First-principles data

According to GGA-PBEsol, the calcium palladium copper phosphide CaPdCuP₂ (I4̄m2) has an average volume per atom of 15.7 A^3/atom.
According to HISS, Au₂HgGeTe₄ (I4̄2m) has a N(E) within ~0.2 eV of EF of 0.015 states/eV per atom.
According to LAK, MgTaIr₂ intermetallic (P4/mmm) has a N(E) within ~0.2 eV of EF of 0.472 states/eV per atom and a mean magnitude of the group velocity on the Fermi surface of 6.305 10⁵ m/s.
At the r2SCAN+SOC level, Rh₂CuAl intermetallic (P4/mmm) shows a formation energy of -0.56 eV per atom.
According to r²SCAN, HgZn₃STe₃ (P3m1) (+0.8% biaxial strain in the (10-10) plane) has an elastic strain energy of 0.983 meV/atom and an avg. in-plane stress (+ = tension) of 0.688 GPa.
At the r²SCAN level, WPt2 (Immm) (+1% biaxial strain in the (001) plane) shows an average volume per atom of 15.4 A^3/atom.
According to rVV10, SnWS₃Se (P3m1) has a lowest optical phonon frequency at Γ (imaginary shown as negative) of 25.24 cm-1.
At the rigid-ion Morse (force field) level, barium zirconate (I4/mcm) (remark: doubtful) shows an average volume per atom of 14.8 A^3/atom. Experimentally, BaZrO3 (Pm-3m) has a volume of 14.73 Å³/atom (diffraction).
According to r²SCAN, Sc2Se3 (R-3c) (remark: without LO-TO splitting) has a highest optical phonon frequency at Γ of 294 cm-1.
According to MACE-MPA-0 (machine-learned potential), SrCa₃Ge₂O₈ (Pm) has a lowest optical phonon frequency at Γ (imaginary shown as negative) of -102.5 cm-1.
According to optB86b-vdW, AgAlSnS4 (I-4) has an average volume per atom of 23.6 A^3/atom.
At the AM05 level, the zirconium platinum arsenide ZrPt₅As (P4/mmm) shows a N(E) within ~0.2 eV of EF of 0.392 states/eV per atom.